Computed values

WReSe4 in P-6m2; r²SCAN+rVV10; density of states within about 0.2 eV of the Fermi energy: 0.367 states/eV per atom; spin polarization near the Fermi level: 74.11 %; maximum atom-resolved spin moment: 0.884 Bohr magnetons
PbSnCl6 in Pmma; DFT-LDA (remark: doubtful: it includes the strain energy of another functional's geometry); ΔE_f: -0.91 eV per atom
Cd6S5Se in P-4m2; revTPSS (remark: doubtful: it includes the strain energy of another functional's geometry); ΔE_f: -0.55 eV per atom
Pb4As2O in I4/mmm; DFT-LDA; mean atomic volume: 25.2 Å³/atom
palmierite-type Ba3Nb2O8; MACE-MPA-0 (machine-learned potential); mean atomic volume: 18.4 Å³/atom; vs experiment: volume 17.29 Å³/atom (diffraction)
SiO2 (silicon dioxide) in I4/mmm, pressurized to 9 GPa; DFT (PBE); electron effective mass m*: 0.63 mₑ; vs experiment: SiO2 (amorphous): electron mass 0.5 m_e (film, tunnelling effective mass, thermally grown thin oxide, Fowler-Nordheim tunnelling)
FeCSe3 in R-3c; r2SCAN meta-GGA; density of states within about 0.2 eV of the Fermi energy: 0.283 states/eV per atom; spin polarization near the Fermi level: 26.38 %; maximum atom-resolved spin moment: 1.960 Bohr magnetons
TiMo3N4 in P-3m1, +1% biaxial strain in the (0001) plane; DFT-LDA; (0001) out-of-plane strain: -0.532 %
CsGaF4 in I-4m2; PET-MAD-S 1.6 (machine-learned potential); mean atomic volume: 19.8 Å³/atom
LaRu3Pb2 in P6/mmm; SevenNet-l3i5 (machine-learned potential) (remark: without LO-TO splitting); highest optical phonon frequency at Γ: 205 1/cm
Sn3Pb5Se7Te in Pm; TASK (remark: doubtful); reciprocal of the direction-averaged inverse hole effective mass: 0.118 mₑ
ZrW2TiSi4 in Pm, (001) biaxial strain, ε = +0.75%; MACE-MPA-0 (machine-learned potential) (remark: doubtful: it relaxed to a cell whose proportions differ from the given one's by over 8%); ΔE vs. the undeformed cell: 0.988 meV atom⁻¹; average in-plane stress (tensile positive): 1.421 GPa
LiPt2S3 in R-3m; DFT (PBEsol); mass per unit volume: 7.344 g/cm^3; mean nearest-neighbor separation: 2.415 angstrom; lattice constant a: 7.031 angstrom; cell length c: 15.63 angstrom; average Li-site bond length (6 nearest neighbors): 2.879 angstrom
CdZnO2 in P3m1, -1.5% biaxial strain in the (0001) plane; DFT (PBE); ΔE vs. the undeformed cell: 3.298 meV atom⁻¹; average in-plane stress (tensile positive): -2.358 GPa
C13Si3 in P3m1; MACE-MPA-0 (machine-learned potential); ΔE_f: 0.29 eV per atom
Mo3TlN in Pm-3m; PET-OMat-S (machine-learned potential); isotropic shear modulus μ (Hill approximation): 103.7 GPa; Young's modulus (Voigt–Reuss–Hill average): 269.2 GPa; elastic constant C11: 404.2 GPa; elastic constant C12: 130.9 GPa; elastic constant C44: 86.11 GPa; Hill-averaged Poisson ratio: 0.298
vacancy-ordered double perovskite cesium chloroplatinate, +1.5% (001) biaxial strain, out-of-plane dimension fixed; GLLB-SC; calculated energy gap: 3.65 eV; vs experiment: unstrained Cs2PtCl6 (Fm-3m): optical gap 2.16 eV (powder)
Cd2SSe in R3m; PBE+D3; elastic constant C33: 86.47 GPa; elastic constant C44: 12.49 GPa; Hill-averaged Poisson ratio: 0.381; polycrystalline longitudinal sound velocity: 3.853 km/s; polycrystalline shear wave velocity: 1.691 km/s; Debye temperature derived from elastic moduli: 189.4 K
CdZn2S3 in P3m1; RPBE; electron effective mass m*: 0.17 mₑ
Na2InCrO4 in C2/m; DFT (PBE); mean atomic volume: 11.7 Å³/atom
CoIn3 in P42/mnm, (001) biaxial strain, ε = +1.5%; PET-OMAD-S (machine-learned potential); ΔE vs. the undeformed cell: 3.249 meV atom⁻¹; average in-plane stress (tensile positive): 1.722 GPa
BaCaTi2O6 in P4/mmm, +1.5% (001) biaxial strain, out-of-plane dimension fixed; rigid-ion Morse (force field) (remark: without LO-TO splitting); highest optical phonon frequency at Γ: 739 1/cm
CSi3 in P3m1; DFT (PBEsol) (remark: without LO-TO splitting); highest optical phonon frequency at Γ: 740 1/cm
orthorhombic NiGe in Pnma, -2.4% biaxial strain in the (001) plane; DFT (PBEsol); lattice constant a: 5.171 angstrom; unit-cell edge length b: 3.376 angstrom; cell length c: 5.908 angstrom; mass per unit volume: 8.457 g/cm^3; mean nearest-neighbor separation: 2.311 angstrom; shortest Ni–neighbor distance in the first coordination shell: 2.311 angstrom; vs experiment: NiGe (Pnma): a = 5.381, b = 3.428, c = 5.811 Å (diffraction, on the paper's own axes)